Simulation summary

At the B3LYP level, ilmenite NiTiO3 [R-3, No. 148] shows a static k value of 20. Experimentally, it has a static permittivity of 18 (ceramic).

According to BEEF-vdW, argyrodite Ag8GeS6 (remark: it relaxed far from the starting structure) has a V/N of 22 Å^3/atom. Measurements on Ag8GeS6 (Pna21) find a volume of 19.99 Å³/atom (diffraction).

According to hybrid DFT (HSE06), hexagonal CdS has a ΔEf of -0.8 eV atom⁻¹. When CdS (P63mc) is measured, the formation enthalpy is -162 kJ/mol (α (hexagonal), 298 K).

According to optB88-vdW, crednerite (CuMnO2) (remark: in its own antiferromagnetic order) has a net spin moment of 0.0 μB/atom.

At the r²SCAN0 level, rock-salt RbI [Fm-3m] shows an optical dielectric constant of 2.57. In the lab, it shows an electronic permittivity of 2.63 (rock-salt, square of optical refractive index).

At the revTPSS level, OsAl2 [I4/mmm, No. 139] shows an a of 3.151 angstrom and a c of 8.313 angstrom. In the lab, it shows a = 3.162, c = 8.302 Å (MoSi2 type).

According to r²SCAN+D4, CaMgSi [Pnma, No. 62] has a V/N of 23 Å^3/atom. When it is measured, the volume is 22.68 Å³/atom (100 K, diffraction).

At the DFT (PBEsol) level, Ba(IO3)2·H2O [C2/c, No. 15] shows a ΔEf of -1.1 eV atom⁻¹. Measurements on it find a formation enthalpy of -1337 kJ/mol for Ba(IO3)2(H2O) (monoclinic, 298 K).

At the DFT (LDA) level, YTe3 [Cmcm, No. 63] shows an a of 4.194 angstrom, a unit-cell edge length b of 25.064 angstrom and a c of 4.311 angstrom.

According to HSEsol, chalcopyrite ZnGeAs2 has a computed energy band gap of 1.1 eV. In the lab, it shows a band gap of 1.15 eV.

According to revPBE, Ag2PdO2 [Immm, No. 71] has a ΔEf of -0.1 eV atom⁻¹.

At the RPBE level, Cr5B3 [I4/mcm, No. 140] shows an a of 5.466 angstrom and a c of 10.009 angstrom. Experimentally, it has a = 5.48 Å (D8_l (Cr5B3 type)).

At the DFT (r2SCAN) level, gamma-CuCl shows a ΔEf of -0.6 eV atom⁻¹. As measured, it has a formation enthalpy of -137.2 kJ/mol.

At the HSEsol level, corundum-type V2O3 [R-3c] shows a ΘD of 695 K. Experimentally, it has a Debye temperature of 625.2 K (α-Al2O3 type (trigonal), single crystal, 298 K, from elastic constants, from Hill average moduli, ultrasonic pulse).

According to DFT (LDA), La2MgTiO6 [P21/c, No. 14] (remark: of the electrons alone, at long wavelengths) has a refractive index of 2.30 and a double refraction of 0.0327.

At the DFT (LDA) level, Heusler Pd2TiSn shows a net spin moment of 0.0 μB/atom.

According to r²SCANh, bowieite (Rh2S3) (at the r2SCAN geometry) has a computed direct gap Eg^dir of 1.04 eV. Experiment gives Rh2S3 (Pbcn) a band gap of 0.8 eV (orthorhombic, thermal gap).

According to hybrid DFT (HSE06), NaCl-type CeN has a net spin moment of 0.5 μB/atom.

At the PET-OMat (a learned potential that was trained on PBE), at its own relaxed structure and not DFT's level, GdSi [Pnma] shows a ΔEf of -0.8 eV atom⁻¹.

At the revPBE+D3 level, Zr2Ga [I4/mcm, No. 140] shows a V/N of 19 Å^3/atom. In the lab, it shows a volume of 20.39 Å³/atom (diffraction).

At the rVV10 level, NaBrO3 [P213, No. 198] shows a computed energy band gap of 4.2 eV. Measurements on NaBrO3 (P213) find an optical gap of 4.85 eV (single crystal, fundamental absorption, indirect transitions, optical absorption).

At the DFT (r2SCAN) level, C15 CaAl2 [Fd-3m] shows a B0 of 61 GPa. Experimentally, it has a bulk modulus of 47 GPa.

At the AM05 level, Na2Ti2Sb2O [I4/mmm, No. 139] shows an a of 4.093 angstrom and a c of 16.756 angstrom. Measurements on Na2Ti2Sb2O (I4/mmm) find a = 4.144, c = 16.561 Å.

At the r²SCAN-L level, Ta4AlC3 MAX phase shows a V/N of 13 Å^3/atom. Experiment gives Ta4AlC3 (P63/mmc) a volume of 12.64 Å³/atom (293 K, diffraction).